Simulation summary

Crystal	Space group	Case	measured	Method	Theoretical energy band gap [eV]
B6Sb	R-3m	-	-	DFT-PBEsol	2.00
α′-Ag3In	Pm-3m	+2.4% axial strain in the [111] direction	-	DFT-HSE06	0.00
CdSnSTe	P4/mmm	-	-	DFT-PBEsol	0.00
Rb2TeO2F4	I4/m	-	-	HLE16	3.66
Rb2KNaCu2Sb2	Pm	on the lattice of Rb2KNaCu2As2	-	PBEsol0	2.22
BaBiSe2F	P4/nmm	+0.5% axial strain in the [110] direction	-	AM05	0.67
PbMgS2	P3m1	-	-	DFT-PBEsol	1.06
Zr3O	P6322	-	-	MS1	0.00
C10H10Br6IN2P	C2/m	-	-	DD-r2SCANH	3.11
ZnCN2	R-3m	-	ZnCN2 (I-42d): band gap 4.32 eV (indirect gap)	DFT-PBEsol	1.98
Mo3WO12	Cm	-	-	evGW@r2SCAN	3.68
ordered Sr0.5Ca0.5Mg2Cu2	P-1	-	-	HSE12s	0.00